First-principles data

DFT-PBEsol predicts that tetragonal Ce1 Co1 Ge3 [I4mm, No. 107] (uniaxial strain ε = +0.5% along [100]) (remark: without LO-TO splitting) has a highest optical phonon frequency at Γ of 313 1/cm. DFT (r2SCAN) gives monoclinic As3 Bi1 Cd2 Sn2 [C2, No. 5] a modulus of rigidity (Hill average) of 21.65 GPa, an isotropic Young's modulus in the Voigt–Reuss–Hill (VRH) scheme of 56.51 GPa, a ν (Hill average) of 0.305, a polycrystalline longitudinal elastic wave velocity v_l of 3.561 km s⁻¹, a transverse elastic wave velocity in the polycrystal of 1.885 km s⁻¹ and a Debye temperature derived from elastic moduli of 200.7 K. SevenNet-0+D3(BJ) (machine-learned potential) gives SrBiAsO6 [P312] a ΔH_f of -1.6 eV/atom. r2SCAN+SOC gives rhombohedral N4 Nb3 Zr3 [R32, No. 155] a calculated energy band gap of 0.0 eV. DFT-PBEsol predicts that YAgF4 [P4/mmm] (on the lattice of LaAgF4) has a median of the energy distribution of optical transitions of 10.18 eV. vdW-DF3-opt2 predicts that 1T-PtS2 (+2.25% shear, axes [1-100] and [0001]) (remark: doubtful: it relaxed to a cell whose proportions differ from the given one's by over 8%) has an energy difference ΔE with respect to the unstrained lattice of 1.112 meV/atom and a shear component of the stress tensor of 0.872 GPa. DFT (r2SCAN) gives tetragonal Ag1 O8 Sc1 W2 [I-4m2, No. 119] (at a pressure of 7.5 GPa) a length of lattice vector a of 7.078 Å, a c of 6.217 Å, a crystal density of 6.914 g/cm3, a nearest-neighbor distance averaged over all atoms of 1.840 Å and an average distance from the W site to its 4 nearest neighbors of 1.772 Å. DFT (r2SCAN) predicts that rhombohedral Cd2 Hg2 Te5 Zn1 [R3m, No. 160] has a volume per atom of 34 Å³/atom. r2SCAN+SOC gives cubic Mn1 Mo2 W1 [F-43m, No. 216] a DOS near E_F (about ±0.2 eV) of 0.887 states/eV per atom. hybrid DFT (HSE06) gives hexagonal Ge1 Ru1 [P6/mmm, No. 191] a volume per atom of 16 Å³/atom. hybrid DFT (HSE06) gives BeZnSeTe [Pmm2] a calculated energy band gap of 2.3 eV. DFT-PBEsol predicts that tetragonal O6 Pb1 Ta2 [P4/mmm, No. 123] has a calculated minimum direct energy gap of 2.721 eV. r2SCAN+D3(BJ) predicts that 1T-HfS2 [P-3m1] (+0.75% biaxial strain in the (0001) plane) has a perpendicular strain ε_⊥ along the (0001) normal of -0.325 %. PET-MAD-S 1.6 (machine-learned potential) gives hexagonal Au1 C2 Nb4 Zn1 [P-6m2, No. 187] a compression modulus of 168 GPa. MEAM (force field) gives tetragonal Fe1 Mn3 Ni2 [P4/mmm, No. 123] ((110) biaxial strain, ε = -3%) an energy difference ΔE with respect to the unstrained lattice of 21.33 meV/atom and an average in-plane normal stress (+ tensile, − compressive) of -10.12 GPa. DFT (r2SCAN) gives orthorhombic B4 In1 N5 [Imm2, No. 44] (remark: without LO-TO splitting) a highest optical phonon frequency at Γ of 1130 1/cm. AM05 gives rhombohedral Au1 La2 Pt1 [R-3m, No. 166] a DOS near E_F (about ±0.2 eV) of 0.577 states/eV per atom and a Fermi-surface average of v_F of 4.954 10⁵ m/s. BEEF-vdW predicts that Lu2TaNbSe8 [C2] has a volume per atom of 25 Å³/atom. hybrid DFT (HSE06) predicts that tetragonal Hg1 Ni2 Pt8 Zn1 [I4/mmm, No. 139] has a net magnetization of 0.3 Bohr magnetons per atom. DFT (r2SCAN) gives tetragonal Au2 Ba1 O2 [I4_1/amd, No. 141] a calculated minimum direct energy gap of 1.968 eV. DFT-PBEsol predicts that tetragonal Cu1 Sb3 Zr2 [P-4m2, No. 115] has a DOS near E_F (about ±0.2 eV) of 0.588 states/eV per atom, a direction-averaged ω_p of 3.508 eV, an ω_p (basal plane) of 4.056 eV, a free-carrier plasma energy in the c direction of 2.002 eV, a mean ρ_0 × λ over crystal directions of 19.53 10⁻¹⁶ Ω m² and an in-plane ρ_0 × λ (⊥ c) of 15.74 10⁻¹⁶ Ω m². DFT (r2SCAN) predicts that cubic O8 Sr6 Zr1 [Fm-3m, No. 225] has a static k value of 14. hybrid DFT (HSE06) gives monoclinic Al1 Ga1 In2 P4 [Pm, No. 6] a length of lattice vector a of 6.959 Å, a b of 4.018 Å, a c of 6.978 Å, a crystal density of 4.063 g/cm3, a nearest-neighbor distance averaged over all atoms of 2.412 Å and a ∠(a, c) of the conventional cell of 109.4 °. DFT-PBEsol gives trigonal Bi1 O6 Pb1 Pt1 [P312, No. 149] (remark: without LO-TO splitting) a highest optical phonon frequency at Γ of 554 1/cm. SG4 predicts that tetragonal Ga1 Sc2 Zr1 [P4/mmm, No. 123] has a calculated energy band gap of 0.0 eV. PET-OMAD-S (machine-learned potential) gives tetragonal Ca1 Cu1 Pt1 Si2 [I-4m2, No. 119] ((001) biaxial strain, ε = -1.2%) a volume per atom of 16 Å³/atom. r2SCAN+D3(BJ)-ATM gives cubic Nb3Sn (uniaxial strain ε = -1.6% along [001]) a volume per atom of 18 Å³/atom. Measurements on unstrained Nb3Sn (Pm-3n) find a volume of 18.33 Å³/atom (diffraction). DFT (r2SCAN) predicts that tetragonal Al2 Cu4 Y1 [I4/mmm, No. 139] has an electrical resistivity at 300 K of 15 uOhm cm. MACE-MPA-0 (machine-learned potential) predicts that monoclinic Hf2 La2 O7 [C2/m, No. 12] has a ΔH_f of -3.7 eV/atom. PET-MAD-S 1.6 (machine-learned potential) gives tetragonal Ca1 La2 Zn3 [P4/mmm, No. 123] a ΔH_f of -0.3 eV/atom. DFT (r2SCAN) gives rock-salt TiC (uniaxial strain ε = +1.5% along [110]) (remark: without LO-TO splitting) a highest optical phonon frequency at Γ of 517 1/cm. rSCAN gives cubic ordered Mg0.25Zn0.75Te [P-43m, No. 215] ((110) biaxial strain, ε = -1.5%) a calculated energy band gap of 1.8 eV. When unstrained Mg0.25Zn0.75Te (alloy, F-43m) is measured, the band gap is 2.4 eV (UV-vis-NIR transmittance).